{"compound": "trigonal MgZn3O4", "space_group": "P3m1", "system": "under biaxial strain of +2.4% in the (11-20) plane, other dimensions fixed", "method": "PET-OMat-S (machine-learned potential)", "remark": "without LO-TO splitting", "maximum zone-center phonon frequency (no LO-TO splitting) [cm⁻¹]": 545}
{"compound": "orthorhombic SnZrTi2O8", "space_group": "Pmm2", "system": "P = 6 GPa", "method": "PBEsol", "atomic volume [Å3/atom]": 10}
{"compound": "Mo2Se3Te", "space_group": "P3m1", "system": "-1.6% biaxial strain in the (0001) plane", "method": "PBE+D3(BJ)", "remark": "doubtful", "ε(0)": 17}
{"compound": "As2FeGaO6", "space_group": "R3", "method": "PBEsol", "CBM effective mass [mₑ]": 2.23}
{"compound": "hexagonal TaWCN", "space_group": "P-6", "method": "vdW-DF-cx", "remark": "doubtful: it includes the strain energy of another functional's geometry", "formation energy per atom [eV per atom]": -0.5}
{"compound": "trigonal MgZn5O6", "space_group": "P3m1", "system": "biaxial ε∥ = -1%, (0001) plane", "method": "PBEsol", "calculated minimum direct energy gap [eV]": 0.921}
{"compound": "tetragonal AlTaO4", "space_group": "I41md", "method": "PBEsol", "formation energy per atom [eV per atom]": -3.0}
{"compound": "tetragonal FeCoNi", "space_group": "I4mm", "system": "P = 8 GPa", "method": "MACE-MPA-0 (machine-learned potential)", "atomic volume [Å3/atom]": 11}
{"compound": "hexagonal TiCrP", "space_group": "P-62m", "system": "P = 20 GPa", "method": "r2SCAN", "lattice constant a [angstrom]": 6.234, "c [angstrom]": 3.129, "density ρ [g/cc]": 6.189, "average nearest-neighbor distance [angstrom]": 2.336, "shortest P–neighbor distance in the first coordination shell [angstrom]": 2.232, "d_max from P to its first coordination shell [angstrom]": 2.458, "expt.": "TiCrP (P-62m) at ambient pressure: a = 6.4, c = 3.29 Å (diffraction)"}
{"compound": "rhombohedral InGa2AlO6", "space_group": "R3", "method": "PBE", "ε(0)": 15}
{"compound": "monoclinic Pb2LaNbO6", "space_group": "C2/m", "method": "PBEsol", "CBM effective mass [mₑ]": 0.36}
{"compound": "orthorhombic PdSn4", "space_group": "Ccce", "method": "PBEsol", "density ρ [g/cc]": 8.191, "average nearest-neighbor distance [angstrom]": 2.778, "lattice constant a [angstrom]": 6.445, "lattice constant b [angstrom]": 11.43, "c [angstrom]": 6.399, "Pd-site bond length averaged over the 8 nearest neighbours [angstrom]": 2.787, "expt.": "a = 6.442, b = 11.445, c = 6.389 Å (on the paper's own axes)"}
{"compound": "BaSr4", "space_group": "R-3m", "method": "PBEsol", "formation energy per atom [eV per atom]": 0.0}
{"compound": "monoclinic NbW3S8", "space_group": "Cm", "method": "r2SCAN+D3(BJ)", "shortest W–neighbor distance in the first coordination shell [angstrom]": 2.405, "d_max from W to its first coordination shell [angstrom]": 2.414}
{"compound": "PtNi4Zn5", "space_group": "C2/m", "system": "+3% uniaxial strain along [100]", "method": "PBEsol", "remark": "doubtful", "N(EF) [states/eV per atom]": 0.310}
{"compound": "L21 Cu2CoSn", "system": "P = 2 GPa", "method": "r2SCAN", "remark": "doubtful: the run may have ended in a false, metastable or unconverged electronic or spin state", "lattice constant a [angstrom]": 5.995, "density ρ [g/cc]": 9.396, "average nearest-neighbor distance [angstrom]": 2.596, "shortest Cu–neighbor distance in the first coordination shell [angstrom]": 2.596, "d_max from Cu to its first coordination shell [angstrom]": 2.596, "expt.": "Cu2CoSn (Cu2AlMn type (L21), Fm-3m) at ambient pressure: a = 5.98 Å"}
{"compound": "half-Heusler TiCoSb", "system": "under biaxial strain of -3% in the (111) plane, other dimensions fixed", "method": "HSE06", "calculated minimum direct energy gap [eV]": 2.635}
{"compound": "orthorhombic FeGe2", "space_group": "Fmmm", "system": "biaxial ε∥ = -1%, (001) plane", "method": "CHGNet 0.3.0 (machine-learned potential)", "strain energy per atom [meV/atom]": 0.931, "average in-plane stress (σxx + σyy)/2 (tensile > 0) [GPa]": -0.900}
{"compound": "rhombohedral Li2NiMn3O8", "space_group": "R-3m", "system": "biaxial ε∥ = +0.5%, (0001) plane", "method": "HSE06", "remark": "not the ground state", "maximum local spin moment [μ_B]": 2.706, "expt.": "unstrained LiNi0.5Mn1.5O4 (cation-ordered cubic spinel, P4332): ordered moment = 2.8 μB (for Mn, 5 K, neutron powder diffraction)"}
{"compound": "L12 Au3Ag", "method": "PET-OMAD-S (machine-learned potential)", "bulk modulus K [GPa]": 145}
{"compound": "WCu", "space_group": "Pmma", "system": "on the lattice of WIr", "method": "PBEsol", "average nearest-neighbor distance [angstrom]": 2.667, "Cu-site bond length averaged over the 12 nearest neighbours [angstrom]": 2.750}
{"compound": "ZrSnSe2Te2", "system": "ultrathin sheet", "method": "PBEsol", "density of states within about 0.2 eV of the Fermi energy [states/eV per atom]": 0.264}
{"compound": "tetragonal NbFeZn2", "space_group": "P4/mmm", "method": "PET-OMat-S (machine-learned potential)", "elastic stiffness coefficient c44 [GPa]": 94.79, "ν_VRH": 0.320, "isotropic aggregate VP [km/s]": 4.958, "transverse elastic wave velocity in the polycrystal [km/s]": 2.552, "Debye temperature from elastic constants [K]": 347.8}
{"compound": "orthorhombic Cu12Sn3Sb", "space_group": "Pmm2", "system": "biaxial ε∥ = -1.5%, (001) plane", "method": "PBE", "remark": "doubtful", "strain energy per atom [meV/atom]": 3.501}
{"compound": "monoclinic Sb2AsPO10", "space_group": "C2", "system": "[001] axis strained uniaxially by -2.25%", "method": "PBE", "lattice constant a [angstrom]": 6.830, "lattice constant b [angstrom]": 8.510, "c [angstrom]": 7.027, "density ρ [g/cc]": 4.569, "average nearest-neighbor distance [angstrom]": 1.717, "shortest P–neighbor distance in the first coordination shell [angstrom]": 1.553}
{"compound": "rhombohedral Ru3Fe3S8", "space_group": "R-3m", "method": "MACE-MPA-0 (machine-learned potential)", "remark": "without LO-TO splitting", "maximum zone-center phonon frequency (no LO-TO splitting) [cm⁻¹]": 328}
{"compound": "HfNBr", "system": "ultrathin sheet", "method": "PBE", "average nearest-neighbor distance [angstrom]": 2.386, "thickness between the outermost atoms [angstrom]": 6.559, "lattice constant a [angstrom]": 3.625, "Br-site bond length averaged over the 12 nearest neighbours [angstrom]": 3.333}
{"compound": "AuNiPdSn", "space_group": "P3m1", "system": "+2.4% biaxial strain in the (11-20) plane", "method": "PBE", "density of states within about 0.2 eV of the Fermi energy [states/eV per atom]": 0.527, "average Fermi velocity [10⁵ m/s]": 4.582, "strain energy per atom [meV/atom]": 4.193, "average in-plane stress (σxx + σyy)/2 (tensile > 0) [GPa]": 1.109}
{"compound": "orthorhombic Ag3In3SnSb", "space_group": "Pmm2", "system": "[010] axis strained uniaxially by -2.4%", "method": "r2SCAN", "density of states within about 0.2 eV of the Fermi energy [states/eV per atom]": 0.348}
{"compound": "trigonal Al4Se3S", "space_group": "P3m1", "method": "PBEsol+D3", "bulk modulus K [GPa]": 37}
{"compound": "SnO", "system": "ultrathin sheet", "method": "vdW-DF-cx", "E_vac − E_CBM [eV]": 3.1}
{"compound": "tetragonal Ca2FeMoBi4", "space_group": "P-4m2", "system": "P = 4.5 GPa", "method": "PBE", "atomic volume [Å3/atom]": 25}